Computed values

[DFT-r2SCAN] KRbNa2ZrTe4 (P2): reciprocal of the direction-averaged inverse hole effective mass = 0.999 mₑ
[DFT-HSE06] NbP2 (C2/m), +1.2% uniaxial strain along [010]: average volume per atom = 15.9 Å^3/atom
[rVV10] Hf2TiS5Se (Cm, no. 8), +4.5% uniaxial strain along [100], other dimensions held: calculated minimum vertical band gap = 0.462 eV
[DFT (LDA)] AlBN2 (P-4m2, no. 115): average electron effective mass = 0.42 mₑ
[LAK] Ti2GeN (R-3m, no. 166): average volume per atom = 13.3 Å^3/atom
[PBEsol+DMFT] Ba2Mn2Ni2Sb3As (C2, no. 5): maximum dynamically screened moment of a d shell in the paramagnetic state = 3.257 Bohr magnetons, instantaneous d-shell moment (maximum over sites) = 3.452 Bohr magnetons
[DFT-PBEsol] Y2PtCu (Amm2, no. 38): polycrystalline Poisson's ratio ν (Hill average) = 0.354, aggregate compressional wave velocity VP = 3.958 km s⁻¹, aggregate shear-wave velocity VS = 1.883 km s⁻¹, Debye temperature from elastic constants = 227.9 K
[HISS] GaSnSe3 (P-31m, no. 162): calculated band gap = 0.77 eV
[DFT (LDA)] B5N3PAs (Imm2, no. 44): average electron effective mass = 0.33 mₑ
[r²SCAN+D3(BJ)] InBr3 (indium(III) bromide) (C2/m, no. 12): ΔEf = -1.23 eV atom⁻¹; vs lab value: formation enthalpy -1.111 eV per atom (at 298 K)
[DFT-PBEsol] Mn2Fe2In3Ga (Fmmm, no. 69) (remark: not the ground state): net spin moment = 1.25 μB/atom
[DFT-PBEsol] Hg3BeSe2Te2 (Pmm2, no. 25): softest optical mode frequency at q = 0 (negative if unstable) = 18.21 cm-1